r2SCAN+rVV10 predicts that (3-aminopropyl)triethoxysilane adsorbed on Ru(0001), with a quarter layer of O in hcp hollows (2×2) (molecular adsorption, coverage 0.57 nm⁻²) (remark: not checked against measurements) has an E_ads (negative for stable adsorption) of -2.89 eV.
RPBE//r2SCAN+rVV10 gives the reaction 1/2 O2(g) → O(surface) on Al(111) slab, initially bare, with O surface coverage of 3.6 atoms per square nanometre (surface unit cell of 0.83 nm²) (remark: r2SCAN+rVV10 missed its lab check) an integral reaction energy at this coverage, averaged from zero coverage of -4.03 eV and a coverage-averaged reaction energy, 1.2 nm⁻² → this coverage of -4.12 eV.
HSE06-D3(BJ)//r2SCAN+rVV10 predicts that the reaction O-H* + (O)2AlEt* → (O)3Al* + C2H6 (later ligand exchange; following O-H* + AlEt3 → O-AlEt2* + C2H6 and then O-H* + O-AlEt2* → (O)2AlEt* + C2H6; the grafted Al is bonded to two O of the surface) on a-SiO2 with 4.1 OH/nm² (surface cell area 1.45 nm²) (remark: not checked against measurements; may be largely strain; one patch of a glass that a learned potential made) has a net reaction energy to the desorbed, separated products of 0.96 eV.
HSE06-D3(BJ)//r2SCAN+rVV10 gives the etch step (*N)3Si(NH2) + HF(g) + H2O(g) → (*N)2SiF(NH2) + *NH + H2O(g) (HF breaking the Si-N back bond, with H2O as the proton's relay) on amorphous Si3N4 surface terminated with 4.3 NH2 and 4.3 NH per nm² (Si site with initial Si-N bond lengths of 1.73, 1.73, 1.79 and 1.79 Å, cleavage of the 1.79 Å bond, 1.16 nm² surface cell) (remark: not checked against measurements; one patch of a glass that a learned potential made; one site of one small amorphous model; the surface is metastable, as it has a lower form) a coadsorption energy E_coads of both reactant molecules (negative = bound) of -1.69 eV and a reaction energy from separated reactants to separated products at the most favorable site found of -1.98 eV.
B3LYP-D4/C-PCM predicts that the 2nd TS of Ga-P scission in GaP wet etching (etchant HCl, water solvent, cluster model Ga(OH)2(H2O)-PH2) (3 further explicit waters, etchant at 1 mol/L, its parts already together, a path on which the metal first binds the new group; at this point: 3 H transfers) has a Ga-P bond distance (bond to the leaving group) of 2.369 angstrom and an abs(ν_imag) of 1112 cm⁻¹.
DFT-r2SCAN gives an In atom (bonded to 6 O; 3.75 Å from the defect) at an O vacancy (charge 0; the missing O was bonded to 2 In and 1 Ga; nearest metals In at 1.7 Å, In at 1.8 Å, Ga at 2.4 Å, Ga at 3.5 Å and In at 3.7 Å) in a-InGaZnO4 (cooling rate 270 K/ps) (remark: not checked against measurements; a learned potential made the glass; includes a lasting rearrangement of the glass; with the core hole its sign may differ) an initial-state In 1s core-level binding energy shift relative to the In average in the defect-free film of 0.21 eV and a change in the atom's initial-state In 1s binding energy on introducing the defect of 0.05 eV.
DFT-r2SCAN gives the Pt-rich antiphase boundary on (1 1 1) with displacement vector 1/2[1 0 0] in fluorite PtAl2 (remark: not checked against measurements) an antiphase boundary energy at the chemical potential of elemental Al of 0.585 J/m2.
PBE0-D3(BJ) predicts that gaseous BiH2(hmds) (hmds: bis(trimethylsilyl)amido) has a r(Bi-H) between the central atom and the ligand of 1.798 angstrom, a r(Bi-N) between the central atom and the ligand of 2.150 angstrom, an IAO partial charge of the central Bi atom of 0.63 e and a net atomic charge of the central bismuth atom by Bader partitioning of 1.11 e.
PBE0-D3(BJ) predicts that the gas-phase reaction Zr(iPr)Cl3 → ZrCl3 + iPr has a Zr-L bond length in the reactant (L = leaving ligand, bound through C) of 2.175 angstrom, a sum of Wiberg-Mayer bond orders to the leaving ligand of 0.89, a relaxed force constant of the bond that breaks of 195 N/m, a Bader charge of the leaving ligand in the reactant of -0.40 e and an electronic dissociation energy with fragments kept at their geometries in the reactant of 303 kJ/mol.
r2SCAN-D4//ωB97X-D3(BJ) gives the gas-phase ion-pair formation e⁻ + Me2NNH2 → (CH3)2NNH⁺ + H⁻ + e⁻ (parent molecule: 1,1-dimethylhydrazine) (remark: not checked against measurements) a thermochemical threshold Eth(0 K) of 9.12 eV.
DFT-PBEsol gives the band of the O-H stretch of hydrogen-bonded OH bonded to two Hf (the higher in wavenumber of 2 such; one mode per cell) on amorphous HfO2 with a surface OH density of 6.7 nm⁻² (1.2 nm² supercell) (remark: not checked against measurements; one small patch, and a learned potential made the glass) an IIR per cell (E ⊥ surface) of 10 km/mol.
r2SCAN+rVV10 gives the reaction Si-O + NH3 → Si-NH2 + H-O of one molecule with one Si-O bond in fluorosilicate glass (SiOF) with 7% F (modelled as Si36F8O68) (at one 1.62 Å bond picked as typical, with the attacked Si bonded to 4 O, and the leaving O to 2 Si at an angle of 150° to the bond) (remark: this method missed its lab check on reaction energies; the glass is a bond-switching model) a change in Gibbs free energy on reaction at 1 bar per gaseous species and 25 °C of 1.29 eV, a change in Gibbs free energy on reaction at 1 bar per gaseous species and 400 °C of 1.93 eV and a change in Gibbs free energy on reaction at 1 bar per gaseous species and 900 °C of 2.73 eV.
DD-r2SCAN predicts that Rh(In) in bixbyite In2O3 (lowest formation energy configuration for each q) (remark: the supercell may bias an open shell's anisotropy; not checked against measurements) has a lowest principal value of the elastic dipole tensor for q = +2, EF = E_VBM (positive = expansive) of -7.3 eV, an elastic dipole tensor, middle principal component, q = +2, EF at VBM, positive if the defect expands the lattice of -4.4 eV and a maximum eigenvalue of the elastic dipole tensor Pij for q = +2 and EF = E_VBM (positive = expansive) of -2.0 eV.
binary-encounter-Bethe (BEB) theory on Hartree-Fock orbitals with an ωB97M-V threshold predicts that gaseous Ge(O)Me2 (name: dimethyloxogermanium) (remark: not checked against measurements) has a maximum total ionisation cross section by electron impact of 10.4 Å² and an energy of the electron-impact ionisation cross-section maximum of 76 eV.
HSE06 (relaxed in HSE06) gives one added water molecule (whole or as two hydroxyls) in amorphous In-Zn oxide (In:Zn = 1:2) (at a site beside a void where it rests at charge 0 as two hydroxyls, with O bonded to Zn at 1.99 Å, Zn at 2.14 Å, In at 2.27 Å, and O bonded to Zn at 2.09 Å, In at 2.17 Å) (remark: a learned potential made the glass; not checked against measurements, and a related check on crystals missed; one site in one model; includes a lasting rearrangement of the glass) a reaction energy for dissociation of the molecule into two hydroxyls of -1.13 eV.
LAK + Boltzmann transport with a constant mean free path gives the vanadium hydride V2H [No. 141] (cell and coordinates from the r²SCAN meta-GGA) (remark: the same calculation in r2SCAN missed its lab check) an ordinary RH at 295 K (H ∥ a, low-field limit, negative if electron-like) of 1.54 ×10⁻¹⁰ m³/C, an ordinary part of the weak-field Hall coefficient at 295 K for H//c (RH < 0 if electron-like) of 1.42 ×10⁻¹⁰ m³/C and a direction-averaged ordinary low-field Hall coefficient RH at 295 K (negative for electrons) of 1.50 ×10⁻¹⁰ m³/C.
r2SCAN+rVV10 predicts that an inhibitor layer of trimethoxy(phenyl)silane (bound by SiPh(OMe)3 → SiC9H13O3* + ½ H2) on clean Mo(110) (0.7 molecules per nm² in a 1.54 nm² surface cell) has a Φ of 3.56 eV.
r2SCAN ΔSCF predicts that a random atom in amorphous phase of In-Ga-Zn-O with 1:1:2 cation stoichiometry (defect-free) (remark: not checked against measurements; a learned potential made the glass) has an avg. ΔBE(Ga 2p) (12 sites, vs. mean Ga BE of the defect-free film) of -0.01 eV, a Ga 2p core-level shift (CLS) from the mean Ga 2p BE of the defect-free film, minimum across 12 sites of -0.41 eV, a maximum ΔEB(Ga 2p) over 12 sites, referenced to the mean for Ga in the defect-free film of 0.42 eV, a Ga 2p XPS BE shift variability between sites (1 SD, n = 12) of 0.25 eV, an average Ga 2p chemical shift for gallium bonded to 4 O (8 sites, relative to the mean gallium binding energy in the defect-free film) of -0.03 eV and an average Ga 2p chemical shift for gallium bonded to 5 O (4 sites, relative to the mean gallium binding energy in the defect-free film) of 0.04 eV.
rev-vdW-DF2 gives gaseous In(C7H13N2)(Me)2 (C7H13N2 has SMILES CN=C(C)C=C(C)[N-]C) (from the crystal with space group P21212, hypothetical packing copied from the Al analogue) a dipole moment μ of 1.67 D, an In-N bond length (avg.) of 2.205 angstrom and an In-C bond length (avg.) of 2.180 angstrom.
HSE06+rVV10 on r2SCAN+rVV10 geometries predicts that one V atom on a free-standing h-BN monolayer with a four-atom vacancy (one N atom plus its three nearest neighbors removed) (remark: the same calculation in r2SCAN+rVV10 missed its lab check) has a binding strength at the deepest site, measured from the isolated atom (positive if bound) of 9.45 eV and an energy relative to an adatom on the pristine sheet at its deepest site of -8.90 eV.
DFT-r2SCAN predicts that BaNi2P4 [Immm] (axes a < b < c) has a lattice parameter a of 5.806 angstrom, a lattice parameter b of 6.396 angstrom and a c-axis length of 6.616 angstrom. In the lab, BaNi2P4 (Immm) shows a = 6.62, b = 6.47, c = 5.785 Å (quoted from the structure determination of Keimes et al., on the paper's own axes).
DFT-r2SCAN gives an O atom (bonded to 1 In, 1 Ga and 1 Zn; 3.54 Å from the defect) at interstitial H (charge -1; as a hydroxyl; nearest metals Zn at 2.6 Å, In at 2.7 Å, In at 2.7 Å, Zn at 2.9 Å and In at 2.9 Å) in amorphous phase of In-Ga-Zn-O with 2:1:2 cation stoichiometry (remark: not checked against measurements; a learned potential made the glass; it may ionize in a larger cell; metals trap two of the electrons, and in HSE06 such forms are almost never as stable as charge +1; without the cell's charged background, about 0.2 eV higher per unit of positive charge; with the core hole its sign may differ) an initial-state O 1s core-level binding energy shift relative to the O average in the defect-free film of -0.17 eV and a change in the atom's initial-state O 1s binding energy on introducing the defect of -0.09 eV.
DFT-HSE06 gives B on C's site next to B on Si's site in 3C-SiC [F-43m] (in its lowest form at each charge) (remark: not checked against measurements) a hydrostatic strain-induced shift in formation energy for charge state q = -1 at ΔV/V = -1.5%, with EF at the valence band maximum of -28 meV, a hydrostatic strain-induced shift in formation energy for charge state q = -1 at ΔV/V = +1.5%, with EF at the valence band maximum of 21 meV, a change in defect formation energy at -2% biaxial strain in the (001) plane, most favorable orientation, charge state -1, Fermi level at the VBM of -171 meV, a change in defect formation energy at +2% biaxial strain in the (001) plane, most favorable orientation, charge state -1, Fermi level at the VBM of -136 meV, a change in defect formation energy at -1% strain under uniaxial stress along [110] for charge state -1, most favorable orientation, Fermi level at the VBM of -96 meV and a change in defect formation energy at +1% strain under uniaxial stress along [110] for charge state -1, most favorable orientation, Fermi level at the VBM of -36 meV.
rev-vdW-DF2 gives the band of the rock of CH3 bonded to C (mixed with the C-C stretch of CH3 bonded to C; rock of CH3 bonded to N; the 4th highest in wavenumber of 4 such; 2 modes per cell) at the reacting site after the step Si-H* + Hf(NEtMe)4 → Si-Hf(NEtMe)3* + HNEtMe on hydrogen-terminated silicon (100)-(2×1) with one hydrogen atom at each end of every dimer (1.2 nm² supercell) (remark: the product may have lower forms) an intensity-weighted centroid of the harmonic frequencies of 876 cm⁻¹.